Computed values

- Ta3In [P4/mmm]: rMS-RPBEl electronic density of states near the Fermi level (within about 0.2 eV) 0.542 states/eV per atom, ⟨vF⟩ 3.811 10⁵ m/s
- orthorhombic PW, +4.5% (001) biaxial strain: r²SCAN electronic density of states near the Fermi level (within about 0.2 eV) 0.479 states/eV per atom, strain energy Es 51.77 meV/atom, mean in-plane stress σ∥ (positive = tensile) 11.43 GPa
- D019 AlZr₃: r2SCAN+rVV10 electronic density of states near the Fermi level (within about 0.2 eV) 0.805 states/eV per atom
- hexagonal Cu₂Ga₃La [P6/mmm], -1.6% (101̄0) biaxial strain: AM05 electronic density of states near the Fermi level (within about 0.2 eV) 0.299 states/eV per atom, mean in-plane stress σ∥ (positive = tensile) -3.417 GPa
- hexagonal OsPTi [P6̄2m]: LDA electronic density of states near the Fermi level (within about 0.2 eV) 0.728 states/eV per atom
- InGaBi2 [P-4m2]: BLYP electronic density of states near the Fermi level (within about 0.2 eV) 0.183 states/eV per atom, ⟨vF⟩ 4.542 10⁵ m/s
- rhombohedral AsGa₄N₂P [R3m]: MS-PBEl electronic density of states near the Fermi level (within about 0.2 eV) 0.070 states/eV per atom
- tetragonal NiW [P4/mmm]: PBEsol+SOC electronic density of states near the Fermi level (within about 0.2 eV) 0.899 states/eV per atom
- trigonal SSeTe₄Zr₃ [P3m1]: HSE06 electronic density of states near the Fermi level (within about 0.2 eV) 0.114 states/eV per atom
- hexagonal MgSn₂ [P6̄2m], using the MgIn₂ cell parameters: r2SCAN+SOC (remark: doubtful) electronic density of states near the Fermi level (within about 0.2 eV) 0.430 states/eV per atom
- hexagonal Al₂AsTi₆ [P6̄2m]: HSE06 electronic density of states near the Fermi level (within about 0.2 eV) 0.501 states/eV per atom
- tetragonal Cu₂RhW [P4/mmm]: r²SCAN electronic density of states near the Fermi level (within about 0.2 eV) 1.032 states/eV per atom, ⟨vF⟩ 3.138 10⁵ m/s, isotropically averaged Drude plasma energy 5.217 eV, intraband plasma frequency ωp (E ∥ ab) 5.799 eV, intraband plasma energy for polarisation parallel to the c axis 3.793 eV, ρ0λ averaged over transport directions 7.218 10⁻¹⁶ Ω m²
- tetragonal GaInTi₂ [P4/mmm], using the Ti₂InAl cell parameters: GGA-PBEsol electronic density of states near the Fermi level (within about 0.2 eV) 0.741 states/eV per atom, ⟨vF⟩ 3.359 10⁵ m/s, isotropically averaged Drude plasma energy 4.097 eV, intraband plasma frequency ωp (E ∥ ab) 4.726 eV, intraband plasma energy for polarisation parallel to the c axis 2.387 eV, ρ0λ averaged over transport directions 11.56 10⁻¹⁶ Ω m²
- tetragonal AlV₅ [P4/mmm]: LDA electronic density of states near the Fermi level (within about 0.2 eV) 1.022 states/eV per atom
- rock salt CZr [Fm3̄m], +3% biaxial (110) strain at constant perpendicular cell length: r²SCAN electronic density of states near the Fermi level (within about 0.2 eV) 0.135 states/eV per atom, strain energy Es 39.38 meV/atom, mean in-plane stress σ∥ (positive = tensile) 15.02 GPa
- trigonal HfN₂Nb [P3̄m1]: r²SCAN electronic density of states near the Fermi level (within about 0.2 eV) 0.243 states/eV per atom
- monoclinic Al₂Ir [C2/m]: OFR2 electronic density of states near the Fermi level (within about 0.2 eV) 0.375 states/eV per atom
- rhombohedral Co₂Ge₂Ni [R3m], +1.6% axial strain in the [112̄0] direction: r²SCAN electronic density of states near the Fermi level (within about 0.2 eV) 0.500 states/eV per atom, strain energy Es 1.521 meV/atom, axial stress under uniaxial loading (tensile positive) 2.511 GPa
- orthorhombic IrN₂RhSr₂ [Pmmm]: HSE06 electronic density of states near the Fermi level (within about 0.2 eV) 0.259 states/eV per atom
- cubic IrMgPtSc [F4̄3m]: GGA-PBEsol (remark: doubtful) electronic density of states near the Fermi level (within about 0.2 eV) 0.326 states/eV per atom
- monoclinic Al₂CuNi [Cm]: vdW-DF3-opt2 electronic density of states near the Fermi level (within about 0.2 eV) 0.231 states/eV per atom, ⟨vF⟩ 8.409 10⁵ m/s
- trigonal CaGe₂MgRh₂ [P3̄m1]: AM05 electronic density of states near the Fermi level (within about 0.2 eV) 0.554 states/eV per atom
- CuAl2-type NiZr₂: r2SCAN+SOC electronic density of states near the Fermi level (within about 0.2 eV) 0.942 states/eV per atom
- D022 NbAl3 [I4/mmm], -1.5% uniaxial strain along [100], other dimensions held: r²SCAN electronic density of states near the Fermi level (within about 0.2 eV) 0.143 states/eV per atom, strain energy Es 3.007 meV/atom, axial stress under uniaxial loading (tensile positive) -4.138 GPa
- orthorhombic AlZnZr₂ [Cmmm]: GGA-PBEsol electronic density of states near the Fermi level (within about 0.2 eV) 0.706 states/eV per atom, ⟨vF⟩ 3.507 10⁵ m/s, isotropic shear modulus μ (Hill approximation) 47.90 GPa, Hill-averaged Young's modulus 125.5 GPa, isotropically averaged Drude plasma energy 4.164 eV, ρ0λ averaged over transport directions 12.51 10⁻¹⁶ Ω m²
- γ-CMo [P6̄m2], +2% biaxial (0001) strain at constant perpendicular cell length: WC+SOC electronic density of states near the Fermi level (within about 0.2 eV) 0.229 states/eV per atom, ⟨vF⟩ 5.399 10⁵ m/s
- trigonal CaMn₂P₂ [P3̄m1], +1.5% axial strain in the [0001] direction: LDA electronic density of states near the Fermi level (within about 0.2 eV) 0.733 states/eV per atom, spin polarisation of the electronic states near the Fermi level 12.54 %, max. atomic spin moment ms 1.979 μ_B; vs measured: unstrained CaMn2P2 (P-3m1): ordered moment = 4.2 μB (single crystal, for Mn, 6 K, single-crystal neutron diffraction)
- hexagonal AlNi₂Zr [P6₃/mmc]: vdW-DF3-opt1 electronic density of states near the Fermi level (within about 0.2 eV) 0.707 states/eV per atom
- rhombohedral CGeTi₂ [R3m]: HSE12 electronic density of states near the Fermi level (within about 0.2 eV) 0.298 states/eV per atom, ⟨vF⟩ 6.823 10⁵ m/s
- trigonal MoN₄W₃ [P3m1]: GGA-PBEsol electronic density of states near the Fermi level (within about 0.2 eV) 0.626 states/eV per atom
- tetragonal AuCu₃Ni₂ [P4/mmm]: optB86b-vdW+SOC electronic density of states near the Fermi level (within about 0.2 eV) 0.664 states/eV per atom
- trigonal As₂Ni₂Zr [P3̄m1]: GGA-PBEsol electronic density of states near the Fermi level (within about 0.2 eV) 0.660 states/eV per atom, elastic stiffness coefficient c11 233.8 GPa, elastic stiffness coefficient c12 110.8 GPa, elastic stiffness coefficient c13 118.2 GPa, elastic stiffness coefficient c33 205.0 GPa, elastic stiffness coefficient c44 -4.98 GPa